PBEsol+U run on CsF6HgMnRb (F-43m) (remark: doubtful) finished: volume = 17.1 Å³ per atom
DFT (LDA) run on Ag2Se (Cmcm), (100) surface, 9.0 Å film finished: ionization energy = 5.61 eV
PBE+rVV10L run on hexagonal vanadium diboride, Ti incorporated on the vanadium sublattice (Ti_V), 1 of 8 replaced finished: density of states within about 0.4 eV of the Fermi level = 0.402 states/eV per atom
DFT-PBEsol run on Al2Cu, thin film exposing the (101) face, thickness of about 8 Å, with substitution of the outermost Cu by Rh finished: mean distance to the nearest neighbour = 2.446 Å, height between the outermost atoms = 6.373 Å, distance from a replaced site to the nearest atom of the rest of the film = 2.436 Å
DFT (LDA) run on Hf3N6Nb2Ta (P3m1), neutral Nb vacancy defect (VNb) (site 2 of 2), 48 atoms per supercell finished: density of states within about 0.4 eV of the Fermi level = 0.332 states/eV per atom
DFT (LDA) run on GeO4Sn3 (I4mm), 2D sheet, 1 layer thick finished: ionization energy = 5.64 eV
DFT (LDA) run on Hf3Mg3Tl2 (Amm2), neutral Mg vacancy defect (VMg) (site 2 of 2), 32-atom supercell, referenced to the pure elements finished: formation energy = 1.07 eV
DFT-PBEsol run on orthorhombic palladium monogermanide finished: volume = 15.8 Å³ per atom; vs measured: volume = 15.75 Å³/atom (diffraction)